Computed values

| Formula | Space group | Case | Functional | Remark | Result | experimental value |
|---|---|---|---|---|---|---|
| ZnGa2TeSe3 | P1 | - | r²SCAN+rVV10 | - | vibrational contribution to the free energy at 50 K 27 meV atom⁻¹; vibrational contribution to the free energy at 100 K 22 meV atom⁻¹; vibrational contribution to the free energy at 200 K 0.0 meV atom⁻¹; vibrational contribution to the free energy at 298 K -33 meV atom⁻¹; vibrational contribution to the free energy at 600 K -177 meV atom⁻¹; vibrational contribution to the free energy at 1000 K -429 meV atom⁻¹ | - |
| spinel ZnFe2O4 | Fd-3m | - | r²SCAN+U | - | high-frequency edge of the phonon DOS 663 cm^-1; mean phonon frequency 350 cm^-1; Debye temperature from the mean phonon frequency 672 K; maximum phonon gap width Δω_max 0 cm^-1; zero-point energy correction 65.1 meV atom⁻¹; constant-volume specific heat capacity at 298 K 0.562 J/(g K) | Debye temperature = 518.8 K (single crystal, from elastic constants, from ultrasonic elastic constants of Watanabe et al.) |
| BaRhAsO6 | P312 | at 600 K | r²SCAN | - | median mean free path of heat-carrying phonons 9.7 nm; median group velocity vg of the heat carriers 2.6 km s⁻¹; median relaxation time τ of the heat carriers 4.3 ps | - |
| BaSr4Te5 | I4/mmm | at T = 300 K | r²SCAN+rVV10 | - | phonon frequency at 50% of cumulative κ_lat (grain size 100 nm) 62 cm^-1; phonon frequency at 90% of cumulative κ_lat (grain size 100 nm) 92 cm^-1 | - |
| AsTe | Fm-3m | Te 3d, reference: NiTe2, in space group 164 | r²SCAN | - | core-electron binding energy (CEBE) measured from the Fermi level 573.07 eV; core-level binding energy shift 0.45 eV; initial-state CLS 0.39 eV; core-hole screening contribution to the binding energy shift 0.06 eV | - |
| SrV2O6 | P-31m | - | r²SCAN with spin–orbit coupling | - | electrical conductivity per relaxation time σ/τ of the undoped material at 900 K 0.00013 ×10¹⁸ per Ω m s | - |
| MgGaRhO4 | P4122 | - | r²SCAN | - | root-mean-square displacement of Mg along one axis at 0 K 0.049 angstrom; root-mean-square displacement of Ga along one axis at 0 K 0.035 angstrom; root-mean-square displacement of Rh along one axis at 0 K 0.029 angstrom; root-mean-square displacement of O along one axis at 0 K 0.050 angstrom | - |
| hexagonal YPO4 | - | - | r²SCAN | - | mean phonon frequency ⟨ω⟩ for Y atoms 177 cm^-1; mean phonon frequency ⟨ω⟩ for P atoms 657 cm^-1; mean phonon frequency ⟨ω⟩ for O atoms 507 cm^-1 | - |
| RhNb3(PO4)6 | R3 | conduction electrons | r²SCAN with spin–orbit coupling | The electrons are so heavy that they may hop rather than move in bands, which the calculation assumes | S (900 K, doping 1e+18 cm⁻³) -797 uV/K; S (900 K, doping 1e+19 cm⁻³) -599 uV/K; S (900 K, doping 1e+20 cm⁻³) -400 uV/K; S (900 K, doping 1e+21 cm⁻³) -200 uV/K | - |
| VFeRuAl | F-43m | valence-band holes | r²SCAN with spin–orbit coupling | The undoped crystal's own electrons and holes change the coefficient by 10 μV/K or more up to 10²⁰ per cm³ at 300 K, up to 10²¹ at 600 K and up to 10²¹ at 900 K, and the second set's often at heavier doping and lower temperature too. Those values, of which some even have their sign reversed, hang on the overlap, and on giving electrons and holes the same relaxation time. HSE06 gives these bands a gap of 0.71 eV | S (900 K, doping 1e+18 cm⁻³) -6 uV/K; S (900 K, doping 1e+19 cm⁻³) -5 uV/K; S (900 K, doping 1e+20 cm⁻³) 7 uV/K; S (900 K, doping 1e+21 cm⁻³) 88 uV/K | - |
| SeS2 | P1 | conduction electrons | HSE06 with spin–orbit coupling | - | S (300 K, doping 1e+18 cm⁻³) -486 uV/K; S (300 K, doping 1e+19 cm⁻³) -291 uV/K; S (300 K, doping 1e+20 cm⁻³) -129 uV/K; S (300 K, doping 1e+21 cm⁻³) -63 uV/K | - |
| Mg2HfO4 | C2/m | at T = 600 K | r²SCAN | - | lattice thermal conductivity along the a axis 4.5 W/m-K; lattice thermal conductivity along the b axis 8.0 W/m-K; lattice thermal conductivity along the c axis 5.5 W/m-K | - |